{"compound": "SrGa2P2", "space_group": "P63/mmc", "method": "r²SCAN", "volume [Å³ per atom]": 22}
{"compound": "Be3NbN3", "space_group": "P-3m1", "method": "r²SCAN", "volume [Å³ per atom]": 8}
{"compound": "LiMgBN2", "space_group": "R3m", "method": "r²SCAN", "volume [Å³ per atom]": 11}
{"compound": "BaGaGeBi", "space_group": "I4/mmm", "method": "PBE", "volume [Å³ per atom]": 30}
{"compound": "IrI2Cl", "space_group": "C2/m", "method": "r²SCAN+rVV10", "volume [Å³ per atom]": 30}
{"compound": "ZnMnCrO4", "space_group": "P43", "method": "r²SCAN", "volume [Å³ per atom]": 10}
{"compound": "ordered CaSe0.25S0.75", "space_group": "Cmmm", "method": "r²SCAN", "volume [Å³ per atom]": 24}
{"compound": "KCuPtS3", "space_group": "Cmcm", "method": "PBE", "volume [Å³ per atom]": 21}
{"compound": "RbGeCl3", "space_group": "P21/m", "method": "PBE", "volume [Å³ per atom]": 34, "measured": "volume = 30.86 Å³/atom (diffraction)"}
{"compound": "Li3Cu3V2O8", "space_group": "C2/c", "method": "r²SCAN", "volume [Å³ per atom]": 11}
{"compound": "Y3MgH4", "space_group": "P4/mmm", "method": "r²SCAN", "volume [Å³ per atom]": 16}
{"compound": "AgSbP2", "space_group": "I-42d", "method": "r²SCAN+rVV10", "volume [Å³ per atom]": 24}
{"compound": "La2Al3I12Cl3", "space_group": "P21", "method": "r²SCAN", "volume [Å³ per atom]": 67}
{"compound": "Mg2Sn5", "space_group": "I-4m2", "method": "r²SCAN", "volume [Å³ per atom]": 32}
{"compound": "UScTc2", "space_group": "R-3m", "method": "r²SCAN", "volume [Å³ per atom]": 19}
{"compound": "CuAl", "space_group": "P-6m2", "method": "r²SCAN", "volume [Å³ per atom]": 13, "measured": "CuAl (C2/m): volume = 14.03 Å³/atom (diffraction)"}
{"compound": "K3PtO2", "space_group": "C2/m", "method": "r²SCAN", "volume [Å³ per atom]": 22}
{"compound": "TiTa2O6", "space_group": "C2/m", "method": "r²SCAN+U", "volume [Å³ per atom]": 12}
{"compound": "LuInSe2", "space_group": "R-3m", "method": "rev-vdW-DF2", "volume [Å³ per atom]": 27}
{"compound": "Cu2BH3S4", "space_group": "Cm", "method": "HSEsol", "volume [Å³ per atom]": 14}
{"compound": "Ti2FeRu5B2", "space_group": "P4/mbm", "method": "r²SCAN", "volume [Å³ per atom]": 12}
{"compound": "MgB4", "space_group": "Pnma", "method": "r²SCAN", "volume [Å³ per atom]": 9, "measured": "volume = 9.04 Å³/atom (diffraction)"}
{"compound": "CuI", "space_group": "P3m1", "method": "r²SCAN+D3", "volume [Å³ per atom]": 26, "measured": "CuI (F-43m): volume = 29.08 Å³/atom (diffraction)"}
{"compound": "Co2Pd2Pt", "space_group": "I4/mmm", "method": "r²SCAN", "volume [Å³ per atom]": 14}
{"compound": "TlI", "space_group": "Fm-3m", "method": "r²SCAN", "volume [Å³ per atom]": 44, "measured": "TlI (Pm-3m): volume = 36.99 Å³/atom (diffraction)"}
{"compound": "Cu5Sn2Te7", "space_group": "C2", "method": "r²SCAN+rVV10", "volume [Å³ per atom]": 28}
{"compound": "NiCoF6", "space_group": "C2/m", "method": "r²SCAN+U", "volume [Å³ per atom]": 12}
{"compound": "Rb3ScF6", "space_group": "Fm-3m", "method": "HSE06", "volume [Å³ per atom]": 20}
{"compound": "Bi3(BF4)2F7", "space_group": "P-42m", "method": "r²SCAN", "volume [Å³ per atom]": 17}
{"compound": "KMnBr2Cl2", "space_group": "R-3", "method": "PBE", "volume [Å³ per atom]": 31}
{"compound": "Co3Fe2Cl12", "space_group": "P-31m", "method": "r²SCAN+U", "volume [Å³ per atom]": 23}
{"compound": "CuCrO4", "space_group": "C2/c", "method": "r²SCAN+U", "volume [Å³ per atom]": 14}